| Crystal | Symmetry | Case | measured | Functional | Remark | Net moment [μB/atom] |
|---|---|---|---|---|---|---|
| CuAs2O6 | P-1 | - | - | LC-ωPBE | - | 0.11 |
| Pt3Co | Pmmn, orthorhombic | - | Co0.25Pt0.75 (Pm-3m): saturation moment per atom 0.7 μB | LDA | - | 0.73 |
| MnAg2Cl4 | I-4, tetragonal | - | - | SCAN | - | 0.71 |
| IrAgCo4 | P4/mmm, tetragonal | - | - | PBEsol | - | 1.02 |
| Au3RhKC6N6 | P312, trigonal | - | - | r2SCAN | - | 0.06 |
| CuUP2 | P4/nmm, tetragonal | - | CuUP2 (I4/mmm): net moment 0.245 μB/atom (by magnetic measurements, on a single crystal) | PBEsol | - | 0.50 |
| SrFeCr2O8 | P-3m1 | +1% uniaxial strain along [11-20] | - | HSE06 | - | 0.33 |
| Ni4PdCoFe2 | P4/mmm, tetragonal | - | - | r2SCAN | - | 1.40 |
| Al5Ti4Sc | P4/mmm, tetragonal | - | - | PBEsol | - | 0.03 |
| Fe6MoTi5 | Immm, orthorhombic | uniaxially strained by +3.6% along [100] | - | MVS | doubtful | 0.44 |
| PdCo2Fe5 | I-4m2, tetragonal | +1.5% (001) biaxial strain, out-of-plane dimension fixed | - | r2SCAN | - | 2.25 |
| CoPt2TiGe2 | P-6m2, hexagonal | - | - | HSE06 | - | 0.36 |
| inverse Heusler CoMn2Si | - | - | - | PBEsol+SOC | doubtful | 0.75 |
| SrMnSeO6 | P312 | - | - | TM | - | 0.33 |
| IrCs2F6 | Fm-3m, cubic | under biaxial strain of +3% in the (111) plane | - | AM05 | - | 0.11 |
| Ni12FeSn3 | P4/mmm, tetragonal | - | - | PBEsol | - | 0.34 |